Calculated properties

With r²SCAN+U, we obtain for LiNp₂F₈ in C2/m a cell volume per atom of 15.0 Å³ per atom.

Calculations on Ba4PuCl10 in I4/m with r²SCAN+rVV10 yield a cell volume per atom of 31.1 Å³ per atom.

Calculations on Ca₂Pd₅Bi in I4mm with r²SCAN yield a cell volume per atom of 18.9 Å³ per atom.

Calculations on Y₃TeO₇ in Cmcm with r²SCAN yield a cell volume per atom of 13.6 Å³ per atom.

With r²SCAN, we obtain for NpSiH in Cmcm a cell volume per atom of 15.4 Å³ per atom.

With r²SCAN, we obtain for La₃IrIn₃Si₂ in P6̄2m a cell volume per atom of 24.2 Å³ per atom.

With r²SCAN, we obtain for Ba₅Sr₄Ca₄ in Cm a cell volume per atom of 56.1 Å³ per atom.

With r²SCAN, we obtain for K2ZrGe2O6 in C2/m a cell volume per atom of 15.2 Å³ per atom.

Calculations on C₁₄H₁₈Cl₂N₂Pd in P1̄ with r²SCAN+rVV10 yield a cell volume per atom of 9.7 Å³ per atom. As measured, it has a volume of 10.57 Å³/atom (296 K, diffraction).

With r²SCAN+rVV10, we obtain for RaHfS₃ in Pm3̄m a cell volume per atom of 25.1 Å³ per atom.

Calculations on Rb₆ZnFeO₅ in Cm with r²SCAN+U yield a cell volume per atom of 22.5 Å³ per atom.

Calculations on Na2CeBr6 in P-31c with r²SCAN+rVV10 yield a cell volume per atom of 31.7 Å³ per atom.

Calculations on La8C3N in P63mc with r²SCAN yield a cell volume per atom of 26.3 Å³ per atom.

Calculations on Rh₂HfAl in P4/mmm with r²SCAN yield a cell volume per atom of 15.4 Å³ per atom.

Calculations on Tl₂TcI₂Br₄ in C2/m with r²SCAN+rVV10 yield a cell volume per atom of 32.0 Å³ per atom.

With r²SCAN, we obtain for BaZnIn₂Sn in I4mm a cell volume per atom of 27.8 Å³ per atom.

Calculations on Ac₃FeGa₂O₉ in P3̄m1 with r²SCAN+U yield a cell volume per atom of 12.4 Å³ per atom.

Calculations on BaCrPu₂N₄ in Cmcm with r²SCAN yield a cell volume per atom of 15.9 Å³ per atom.

With r²SCAN+rVV10, we obtain for Rb₃Pm₂SmS₆ in C2/m a cell volume per atom of 28.4 Å³ per atom.

With r²SCAN, we obtain for MgHfPd in P4/nmm a cell volume per atom of 18.4 Å³ per atom.

With r²SCAN+rVV10, we obtain for EuPaI₆ in C2/c a cell volume per atom of 45.5 Å³ per atom.

Calculations on La₃RuAg₂ in Immm with r²SCAN yield a cell volume per atom of 29.0 Å³ per atom.

With r²SCAN+rVV10, we obtain for Ga₂SbOCl₇ in P2₁/m a cell volume per atom of 26.5 Å³ per atom.

Calculations on C18H32Cl2N2O4 in P-1 with r²SCAN+rVV10 yield a cell volume per atom of 8.5 Å³ per atom.